DFT results

Task: estimate the SevenNet-l3i5 (machine-learned potential) result for AlPrBaO<sub>4</sub> (I4mm) (remark: doubtful: it relaxed to a cell whose proportions differ from the given one's by over 8%).
Answer: shear modulus (Hill average) 65.37 GPa, Young's modulus (Hill average) 164.8 GPa, elastic constant C11 208.2 GPa, elastic constant C12 97.91 GPa, elastic constant C13 80.50 GPa and elastic constant C33 131.7 GPa

Task: estimate the HSE06 result for VNa<sub>3</sub>Te<sub>4</sub> (P-43m).
Answer: mean electron effective mass 2.80 m_e

Q: What does HSE06@PBE give for PtNa<sub>2</sub>F<sub>6</sub> (P-3m1)?
A: The calculated smallest direct gap is 4.606 eV.

Q: What does PBEsol give for Sr2HfTiO6 (I4/m) (+1.5% shear strain between [001] and [110]) (remark: doubtful)?
A: The hole mass (harmonic mean over directions) is 1.883 m_e.

Q: What does r2SCAN give for V6NiGe (Pm-3)?
A: The net magnetic moment is 0.39 μB/atom.

Q: What does r2SCAN give for FeZr<sub>3</sub>Se<sub>6</sub> (R-3)?
A: The density is 5.899 g/cm³, the mean distance to the nearest neighbour is 2.646 Å, the lattice constant a is 6.511 Å, the lattice constant c is 18.48 Å and the mean distance from the Fe site to its 6 nearest neighbours is 2.619 Å.

Task: estimate the MACE-MPA-0 (machine-learned potential) result for W2NiPt (Pmmm).
Answer: volume 14.5 Å³/atom

Q: What does LDA give for PtGe (P6<sub>3</sub>/mmc)?
A: The elastic Debye temperature is 221.4 K.
In experiments on PtGe (orthorhombic MnP-type, Pnma), the Debye temperature is 274 K (ceramic, calorimetric, low-temperature specific heat fit below 6 K).